When WMoN2 (Pmc21) (-3% biaxial strain in the (100) plane) is calculated with r2SCAN, the cell parameter a is 2.917 Å, the b is 4.863 Å, the lattice parameter c is 5.488 Å, the mass density is 13.13 g cm⁻³, the average nearest-neighbour interatomic distance is 2.126 Å and the d_min(Mo–first shell) is 2.150 Å.
We ran PBE+U on BGdPt3 (#191) and found that its cell parameter a is 5.463 Å and its lattice parameter c is 6.294 Å.
We ran PBE+D3(BJ) on NbMoS4 (P-6m2) (-0.5% uniaxial strain along [1-100]) and found that its cell parameter a is 3.211 Å, its lattice parameter c is 11.96 Å, its mass density is 4.912 g cm⁻³, its average nearest-neighbour interatomic distance is 2.427 Å, its d_min(S–first shell) is 2.409 Å and its longest center-to-vertex distance in the S coordination polyhedron is 2.449 Å.
When ordered Zr0.5Ti0.5SnS4 (#12) ((001) biaxial strain, ε = -1.2%) is calculated with r2SCAN, the cell parameter a is 12.35 Å, the b is 7.248 Å, the lattice parameter c is 7.182 Å, the mass density is 3.892 g cm⁻³, the average nearest-neighbour interatomic distance is 2.493 Å and the d_min(Sn–first shell) is 2.534 Å.
We ran LDA on ordered Sr0.5Ba0.5HfO3 (#123) (under uniaxial strain of -0.5% in the [110] direction) and found that its cell parameter a is 4.084 Å, its lattice parameter c is 8.184 Å, its mass density is 8.247 g cm⁻³, its average nearest-neighbour interatomic distance is 2.204 Å, its d_min(Sr–first shell) is 2.856 Å and its longest center-to-vertex distance in the Sr coordination polyhedron is 2.898 Å.
We ran PBEsol on MoNTi (#74) (under uniaxial strain of +0.5% in the [010] direction) and found that its cell parameter a is 4.142 Å, its b is 4.275 Å, its lattice parameter c is 8.007 Å, its mass density is 7.396 g cm⁻³, its average nearest-neighbour interatomic distance is 2.023 Å and its d_min(N–first shell) is 1.989 Å.
We ran PBE on ordered Mg0.75Zn0.25O (#166) and found that its cell parameter a is 3.024 Å, its lattice parameter c is 29.56 Å, its mass density is 4.304 g cm⁻³, its average nearest-neighbour interatomic distance is 2.129 Å, its d_min(Zn–first shell) is 2.163 Å and its longest center-to-vertex distance in the Zn coordination polyhedron is 2.163 Å.
When B2BaO6V (#148) is calculated with PBE+U, the cell parameter a is 5.050 Å and the lattice parameter c is 16.74 Å.
We ran rVV10 on BrNRe (#187) and found that its cell parameter a is 2.987 Å, its lattice parameter c is 11.54 Å, its mass density is 10.44 g cm⁻³ and its average nearest-neighbour interatomic distance is 2.393 Å.
When SrNi6B4 (P-3m1) is calculated with PBE, the cell parameter a is 5.685 Å and the lattice parameter c is 4.800 Å.
We ran PBE on a two-dimensional structure of ordered Sn0.5Ge0.5Se0.5Te0.5 and found that its cell parameter a is 4.222 Å, its b is 4.713 Å, its average nearest-neighbour interatomic distance is 2.719 Å and its distance between the outermost atomic planes is 2.800 Å.
As measured, Cu4KS3 (P4/mmm) has a = 3.899 Å and a density of 4.565 g/cm³ (tetragonal, X-ray density). We ran PBEsol on Cu4KS3 (#123) and found that its cell parameter a is 3.816 Å, its lattice parameter c is 9.196 Å, its mass density is 4.829 g cm⁻³ and its average nearest-neighbour interatomic distance is 2.424 Å.
When ErGa8Gd2Ni3 (#71) is calculated with PBE+U, the cell parameter a is 4.191 Å, the b is 9.694 Å and the lattice parameter c is 12.04 Å.
We ran PBE on O6Pb2SnZr (#123) and found that its cell parameter a is 4.172 Å, its lattice parameter c is 8.257 Å, its mass density is 8.323 g cm⁻³, its average nearest-neighbour interatomic distance is 2.237 Å and its min. NN distance for Pb is 2.911 Å.
We ran r2SCAN on CNNbTa (#123) and found that its cell parameter a is 3.137 Å, its lattice parameter c is 4.448 Å, its mass density is 11.38 g cm⁻³ and its average nearest-neighbour interatomic distance is 2.218 Å.
When O16Pb3Sn9 (#21) is calculated with r2SCAN, the cell parameter a is 12.40 Å, the b is 12.42 Å, the lattice parameter c is 6.411 Å, the mass density is 6.547 g cm⁻³ and the average nearest-neighbour interatomic distance is 2.132 Å.
When Ge5Lu2NiRh2 (#72) is calculated with PBE, the cell parameter a is 10.07 Å, the b is 11.71 Å and the lattice parameter c is 5.880 Å.
We ran PBE on ordered PbS0.75Se0.125Te0.125 (#166) (under uniaxial strain of -1.5% in the [0001] direction) and found that its cell parameter a is 4.335 Å, its lattice parameter c is 83.32 Å, its mass density is 7.554 g cm⁻³, its average nearest-neighbour interatomic distance is 3.027 Å, its d_min(S–first shell) is 3.002 Å and its longest center-to-vertex distance in the S coordination polyhedron is 3.016 Å.
We ran PBEsol on ordered CaGeSe1.5Te1.5 (#8) and found that its cell parameter a is 16.26 Å, its b is 4.792 Å, its lattice parameter c is 7.213 Å, its mass density is 5.084 g cm⁻³, its average nearest-neighbour interatomic distance is 2.731 Å and its lattice angle β of the conventional cell is 100.8 °.
We ran PBE on AsO8TaY2 (#8) ((100) biaxial strain, ε = -2%) and found that its cell parameter a is 15.13 Å, its b is 3.730 Å, its lattice parameter c is 5.215 Å, its mass density is 6.347 g cm⁻³, its average nearest-neighbour interatomic distance is 1.947 Å and its d_min(O–first shell) is 1.739 Å.
When Ti3W4 (#69) (under uniaxial strain of +1.6% in the [001] direction) is calculated with PBE, the cell parameter a is 3.149 Å, the b is 4.534 Å, the lattice parameter c is 32.32 Å, the mass density is 12.65 g cm⁻³, the average nearest-neighbour interatomic distance is 2.750 Å and the d_min(Ti–first shell) is 2.760 Å.
When FeNb10Sn7 (#162) is calculated with PBE, the cell parameter a is 8.424 Å and the lattice parameter c is 5.635 Å.
As measured, AsF6Rb (R-3) has a = 7.497 Å (single crystal, single-crystal X-ray diffraction). We ran r2SCAN on AsF6Rb (#148) and found that its cell parameter a is 7.461 Å, its lattice parameter c is 7.484 Å, its mass density is 3.788 g cm⁻³ and its average nearest-neighbour interatomic distance is 1.893 Å.
We ran PBEsol on TaNb3P4 (C2) (+1.5% biaxial strain in the (001) plane) and found that its cell parameter a is 4.763 Å, its b is 11.45 Å, its lattice parameter c is 4.663 Å, its mass density is 7.620 g cm⁻³, its average nearest-neighbour interatomic distance is 2.517 Å and its d_min(Nb–first shell) is 2.517 Å.
Experimentally, B2Fe5Si (I4/mcm) has a = 5.551, c = 10.336 Å (tetragonal Cr5B3 type, 300 K, powder XRD). When B2Fe5Si (#140) is calculated with PBE, the cell parameter a is 5.507 Å, the lattice parameter c is 10.30 Å, the mass density is 6.994 g cm⁻³, the average nearest-neighbour interatomic distance is 2.101 Å, the d_min(Si–first shell) is 2.359 Å and the longest center-to-vertex distance in the Si coordination polyhedron is 2.575 Å.
We ran PBEsol on NiPdPt2Si4 (#6) ((001) biaxial strain, ε = -1%) and found that its cell parameter a is 5.386 Å, its b is 3.474 Å, its lattice parameter c is 5.950 Å, its mass density is 9.958 g cm⁻³, its average nearest-neighbour interatomic distance is 2.368 Å and its d_min(Si–first shell) is 2.331 Å.
We ran r2SCAN on ordered W0.75Mo0.25Si2 (#65) ((100) biaxial strain, ε = +1%) and found that its cell parameter a is 4.525 Å, its b is 7.886 Å, its lattice parameter c is 9.176 Å, its mass density is 8.846 g cm⁻³, its average nearest-neighbour interatomic distance is 2.602 Å and its d_min(W–first shell) is 2.609 Å.
Experiment gives unstrained BiMn (NiAs type, P63/mmc) a = 4.26, c = 6.08 Å and a density of 9040 kg/m³. We ran LDA on BiMn (#194) ((11-20) biaxial strain, ε = -0.75%) and found that its cell parameter a is 4.117 Å, its lattice parameter c is 5.461 Å, its mass density is 10.86 g cm⁻³, its average nearest-neighbour interatomic distance is 2.737 Å, its d_min(Mn–first shell) is 2.731 Å and its longest center-to-vertex distance in the Mn coordination polyhedron is 2.751 Å.
When O6RuSnSr2 (#123) (at 8 gigapascals) is calculated with PBE (remark: not the ground state), the cell parameter a is 3.954 Å, the lattice parameter c is 8.061 Å, the mass density is 6.468 g cm⁻³ and the average nearest-neighbour interatomic distance is 2.139 Å.
As measured, LiPS3 (C2/m) has a = 11.116, b = 7.007, c = 6.525 Å (powder diffraction, on the paper's own axes). We ran PBE on LiPS3 (C2/m) (+1% uniaxial strain along [010]) and found that its cell parameter a is 11.29 Å, its b is 7.240 Å, its lattice parameter c is 6.685 Å, its mass density is 2.018 g cm⁻³, its average nearest-neighbour interatomic distance is 2.149 Å and its d_min(P–first shell) is 1.997 Å.
We ran r2SCAN on Nb3W3Co6Ag (Cm) and found that its cell parameter a is 8.379 Å, its b is 4.850 Å, its lattice parameter c is 9.099 Å, its mass density is 12.20 g cm⁻³, its average nearest-neighbour interatomic distance is 2.457 Å and its lattice angle β of the conventional cell is 107.9 °.
When CoFeNiPt (#47) is calculated with PBEsol, the cell parameter a is 3.583 Å, the b is 3.609 Å, the lattice parameter c is 3.685 Å, the mass density is 12.84 g cm⁻³ and the average nearest-neighbour interatomic distance is 2.543 Å.